{"formula": "TiNbC2", "sg": "P4/mmm, tetragonal", "case": "(110) facet, 11.0 Å film", "xc": "PBEsol", "electron work function [eV]": 3.8}
{"formula": "Ga2SbBi", "sg": "R3m, rhombohedral", "case": "(11-20) facet, 4.5 Å film", "xc": "PBE", "mean distance to the closest neighbouring atom [Å]": 2.682, "separation of the film's two opposite outermost atomic planes [Å]": 3.012, "minimum atomic pair distance r_min [Å]": 2.651}
{"formula": "PbSi2Ge3", "sg": "Imm2, orthorhombic", "case": "(010) facet, 12.2 Å film", "xc": "PBEsol", "DOS within ~0.2 eV of EF [states/eV per atom]": 0.209}
{"formula": "W3Mo2", "sg": "Fmmm, orthorhombic", "case": "(010) facet, 4.5 Å film", "xc": "r²SCAN", "mean distance to the closest neighbouring atom [Å]": 2.583, "separation of the film's two opposite outermost atomic planes [Å]": 2.160, "minimum atomic pair distance r_min [Å]": 2.512}
{"formula": "MnTaSe2Te2", "sg": "P-6m2", "case": "Pb substituting for Mn, 1 in 4", "xc": "PBE", "remark": "not the ground state", "DOS within ~0.4 eV of EF [states/eV per atom]": 0.601, "spin polarisation in the vicinity of the Fermi level [%]": 9.07, "highest spin magnetic moment among all atomic sites [μ_B]": 3.590}
{"formula": "Ba7Ga4As9", "sg": "Pmmn, orthorhombic", "case": "Va_Ba[0] (7-fold site), 40-atom cell, from the pure elements", "xc": "r²SCAN", "remark": "doubtful: it includes the strain energy of another functional's geometry", "ΔEf [eV]": 4.7}
{"formula": "As2Se3", "case": "Va_Se[0] (site 1 of 2) in a sheet, 30-atom cell", "xc": "PBE", "conduction band minimum below the vacuum level [eV]": 3.6}
{"formula": "GaB5Sb2As4", "sg": "Cm, monoclinic", "xc": "MACE-MPA-0 (machine-learned potential)", "compression modulus [GPa]": 109}
{"formula": "MgCdZnO3", "sg": "P3m1, trigonal", "case": "(11-20) facet, 10.1 Å film", "xc": "MACE-MPA-0 (machine-learned potential)", "surface formation energy [J m⁻²]": 0.8}
{"formula": "YTeF", "sg": "R-3m", "case": "neutral F vacancy, 24-atom cell, from the pure elements", "xc": "LAK", "remark": "doubtful: it includes the strain energy of another functional's geometry", "ΔEf [eV]": 5.7}
{"formula": "MgScGaO4", "sg": "R3m", "case": "In substituting for Mg, 1 in 4", "xc": "r²SCAN", "unit-cell parameter a [Å]": 3.322, "c lattice constant [Å]": 25.69, "⟨d⟩ from the doped site to its 4 NNs [Å]": 2.083, "per-atom volume change ΔV/V0 [%]": 3.654}
{"formula": "ScGaAl2O6", "sg": "R3, rhombohedral", "xc": "PW91", "electron effective mass [m0]": 0.49}
{"formula": "Li2MgMn3O8", "sg": "R-3m, rhombohedral", "case": "Mn_Li[0], 28-atom cell", "xc": "PBE", "average outward relaxation of the first-neighbor shell around the defect [Å]": -0.012, "maximum change in position of a host atom [Å]": 0.085}
{"formula": "In2AlP3", "sg": "Imm2", "case": "(010) surface, 18.2 Å film", "xc": "PET-OMAD-S (machine-learned potential)", "surface formation energy [J m⁻²]": 0.7}
{"formula": "CdP2SnS6", "sg": "R-3, rhombohedral", "xc": "rev-vdW-DF2", "unit-cell parameter a [Å]": 6.427, "c lattice constant [Å]": 38.70, "D_calc [g/cm³]": 3.494, "mean distance to the closest neighbouring atom [Å]": 2.199, "average layer-to-layer distance [Å]": 6.450}
{"formula": "Ga2AlPAs2", "sg": "Cm, monoclinic", "xc": "r²SCAN", "minimum atomic pair distance r_min [Å]": 2.365}
{"formula": "InBSb2", "sg": "P-4m2", "case": "Zn substituting for In, 25% Zn", "xc": "PBEsol", "unit-cell parameter a [Å]": 3.965, "c lattice constant [Å]": 6.222, "⟨d⟩ from the doped site to its 4 NNs [Å]": 2.618, "per-atom volume change ΔV/V0 [%]": -3.730}
{"formula": "AuIn4", "sg": "C2/m, monoclinic", "case": "(100) facet, 12.3 Å film", "xc": "r2SCAN+rVV10", "DOS within ~0.2 eV of EF [states/eV per atom]": 0.441}
{"formula": "SrS", "case": "(110)-oriented film, about 8 Å thick", "xc": "SCAN", "calculated direct gap Eg,dir [eV]": 2.780}
{"formula": "AuGa2", "sg": "Fm-3m, cubic", "xc": "PBEsol", "DOS within ~0.2 eV of EF [states/eV per atom]": 0.327, "mean magnitude of the group velocity on the Fermi surface [10⁵ m/s]": 11.24}
{"formula": "NbSSe", "sg": "P-3m1, trigonal", "case": "W_Nb, 1 in 8", "xc": "rev-vdW-DF2", "remark": "doubtful", "DOS within ~0.4 eV of EF [states/eV per atom]": 0.635}
{"formula": "CeIr2Si2", "sg": "I4/mmm", "xc": "PBEsol", "remark": "doubtful", "DOS within ~0.2 eV of EF [states/eV per atom]": 0.969}
{"formula": "BiSbSTe2", "sg": "Cm, monoclinic", "xc": "PBEsol", "unit-cell parameter a [Å]": 19.66, "b [Å]": 4.187, "c lattice constant [Å]": 7.267, "D_calc [g/cm³]": 6.919, "mean distance to the closest neighbouring atom [Å]": 2.912, "lattice parameter β (conventional cell) [°]": 97.31}
{"formula": "PtNiSi2", "sg": "Pmc21, orthorhombic", "xc": "r²SCAN", "electronic density of states at the Fermi level N(EF) [states/eV per atom]": 0.214}
{"formula": "ScBC", "sg": "P63/mmc, hexagonal", "xc": "r²SCAN", "unit-cell parameter a [Å]": 2.913, "c lattice constant [Å]": 7.339, "D_calc [g/cm³]": 4.173, "mean distance to the closest neighbouring atom [Å]": 1.951, "minimum atomic pair distance r_min [Å]": 1.682}
{"formula": "beta-Si3N4", "sg": "P63/m, hexagonal", "case": "Va_N[0] (site 2 of 2), 28-atom cell", "xc": "PBEsol", "net spin magnetic moment per cell [μ_B]": 0.999, "highest spin magnetic moment among all atomic sites [μ_B]": 0.101}
{"formula": "HInO2", "sg": "Pmn21", "case": "neutral H vacancy, 32-atom cell", "xc": "PBEsol", "net spin magnetic moment per cell [μ_B]": 1, "highest spin magnetic moment among all atomic sites [μ_B]": 0.435}
{"formula": "wurtzite CdS", "xc": "PBEsol", "volume [Å³/atom]": 25, "lab value": "volume 25.12 Å³/atom (diffraction)"}
{"formula": "LaH2", "case": "(111)-oriented film, about 10 Å thick, with N for the outermost H", "xc": "PBEsol", "DOS within ~0.2 eV of EF [states/eV per atom]": 0.350}
{"formula": "alpha-GeSe", "sg": "Pnma, orthorhombic", "case": "two-dimensional (2D) nanosheet, 1 layer", "xc": "PBE", "remark": "doubtful: it includes the strain energy of another functional's geometry", "formation energy from the elements [eV per atom]": -0.2}
{"formula": "CoCuSn2", "sg": "P-3m1", "case": "(10-10) surface, 10.3 Å film", "xc": "r²SCAN", "electron work function [eV]": 4.3}
{"formula": "YScInN3", "sg": "P3m1, trigonal", "xc": "r²SCAN", "unit-cell parameter a [Å]": 3.340, "c lattice constant [Å]": 8.019}